DFT results

crystal  symmetry  case  theory  remark  result  measured
Ta2WMo2  Fmmm  -0.8% uniaxial strain along [001]  PBE  -  DOS within ~0.2 eV of EF 0.549 states/eV per atom  -
AsFeSY  P4/nmm  magnetic ordering: ferromagnetic  PBE  -  magnetization M 0.47 Bohr magnetons per atom  -
Mg2PtPd  Fm-3m  +0.5% uniaxial strain along [111]  r²SCAN  -  DOS within ~0.2 eV of EF 0.347 states/eV per atom; mean carrier speed at the Fermi energy 8.153 10⁵ m/s; energy difference ΔE with respect to the unstrained lattice 0.216 meV per atom; uniaxial stress σ (positive in tension) 0.925 GPa  -
ordered Sc0.4In0.2Ga0.4N  R-3m  -  PBE  -  E_form -0.68 eV/atom  -
ordered In0.5Al0.5P  R-3m  -  LDA  -  E_form -0.20 eV/atom  -
ordered IrAuGa1.5Al1.5  Pm  +1.6% strain applied along the [001] axis  rSCAN  -  DOS within ~0.2 eV of EF 0.195 states/eV per atom  -
GePt3Si3Ti  Pm  -2% strain applied along the [010] axis  PBEsol  -  a 5.625 angstrom; lattice parameter b 3.497 angstrom; c-axis lattice parameter 6.217 angstrom; mass density 10.73 g cm⁻³; average distance from each atom to its closest neighbor 2.447 angstrom; shortest Ti nearest-neighbour distance 2.515 angstrom  -
Hg2MgHfSe4  P-3m1  -  PBEsol  -  E_form -0.60 eV/atom  -
TeY  P-6m2  -  PET-OMAD-S (machine-learned potential)  -  E_form -1.41 eV/atom  -
ordered Ga0.25Al0.75As  P-3m1  (11-20) biaxial strain, ε = -2.4%  GFN1-xTB (tight binding)  doubtful: it relaxed to a cell whose proportions differ from the given one's by over 8%  energy difference ΔE with respect to the unstrained lattice 7.175 meV per atom; mean in-plane normal stress in the tension-positive convention -2.860 GPa  -
wurtzite ZnO  P63mc  -1% uniaxial strain along [11-20]  PBE  -  energy difference ΔE with respect to the unstrained lattice 0.484 meV per atom; uniaxial stress σ (positive in tension) -1.157 GPa  -
rutile-type CoF2  -  (001) biaxial strain, ε = +0.8%  LDA  -  V/N 10.8 Å³ per atom  unstrained CoF2 (P42/mnm): volume = 11.69 Å³/atom (diffraction)
Ta3AlC2  P63/mmc  -1.5% biaxial strain in the (10-10) plane  PBEsol  -  V/N 12.8 Å³ per atom  unstrained Ta3AlC2 (P63/mmc): volume = 13.18 Å³/atom (293 K, diffraction)
AlSb  F-43m  ε_biax = -3.6% in the (001) plane, all other strains zero  r²SCAN  -  energy difference ΔE with respect to the unstrained lattice 32.84 meV per atom; mean in-plane normal stress in the tension-positive convention -5.349 GPa  -
pyrochlore AgO3Ta  Fd-3m  ε_biax = +2.4% in the (110) plane, all other strains zero  MACE-MPA-0 (machine-learned potential)  -  energy difference ΔE with respect to the unstrained lattice 15.26 meV per atom; mean in-plane normal stress in the tension-positive convention 6.603 GPa  -
AlLa2O6Ru  I4/m  -  BLYP  doubtful: it includes the strain energy of another functional's geometry  E_form -2.82 eV/atom  -
LiNbO3  C2/m  (010) biaxial strain, ε = -2.25%  HSE06@PBE  -  calculated band gap 5.45 eV  unstrained LiNbO3 (R3c): band gap = 4.0 eV (approximate)
ordered GaP0.5As0.5  Pmn2_1  (001) biaxial strain, ε = -1%  MACE-MPA-0 (machine-learned potential)  without LO-TO splitting  top zone-centre optical mode 348 cm^-1  -
SeTe3VW  P3m1  in the WMoSeTe3 lattice  optB88-vdW  -  largest local magnetic moment (spin contribution) 0.974 μ_B  -
CuIn2  Fm-3m  -  r²SCAN  -  DOS within ~0.2 eV of EF 0.324 states/eV per atom; mean carrier speed at the Fermi energy 13.15 10⁵ m/s  -
Ca2ClN  R-3m  -1% strain applied along the [0001] axis  PBEsol  -  a 3.620 angstrom; c-axis lattice parameter 19.39 angstrom; mass density 2.934 g cm⁻³; average distance from each atom to its closest neighbor 2.539 angstrom; shortest Cl nearest-neighbour distance 2.906 angstrom; maximum first-shell bond length around chlorine 2.906 angstrom  unstrained Ca2ClN (R-3m): a = 3.666, c = 19.711 Å
HfTiO4  I-4m2  at 5 GPa  PBE  -  a 3.888 angstrom; c-axis lattice parameter 9.992 angstrom; mass density 6.383 g cm⁻³; average distance from each atom to its closest neighbor 1.981 angstrom; shortest O nearest-neighbour distance 1.972 angstrom; maximum first-shell bond length around oxygen 2.139 angstrom  HfTiO4 (Pbcn) at ambient pressure: density = 7.21 g/cm³
BaZrPI  R3m  -0.8% biaxial strain in the (10-10) plane  PBE  doubtful  DOS within ~0.2 eV of EF 0.354 states/eV per atom  -
BaBr2Na4S2  P4/mmm  -  SCAN  doubtful: it includes the strain energy of another functional's geometry  E_form -1.64 eV/atom  -
BaCuZrO4  I4mm  -  MACE-MPA-0 (machine-learned potential)  without LO-TO splitting  top zone-centre optical mode 583 cm^-1  -
Hf2O8TiW  Pm  -  PW91  doubtful: it includes the strain energy of another functional's geometry  E_form -2.92 eV/atom  -
O7P2Pb2  Fd-3m  -  PBE  doubtful  DOS within ~0.4 eV of EF 0.299 states/eV per atom  -
MoSTe  F-43m  -  PW91  -  V/N 22.9 Å³ per atom  -
ordered YGaAl0.5In0.5N3  P1  P1 configuration, 50% heteroatomic pairs  HSE06+D3(BJ)-ATM  -  calculated band gap 3.23 eV  -
ordered In0.5GaAl0.5O3  R3  ε_biax = +3% in the (0001) plane, all other strains zero  PBE  -  me* 0.20 m0  -
CdMnTe2  Cm  -  PW91  -  magnetization M 0.00 Bohr magnetons per atom  -
ordered Sn0.125Si0.375Ge0.5  Amm2  (001) biaxial strain, ε = -2%  PBE  -  calculated band gap 0.00 eV  -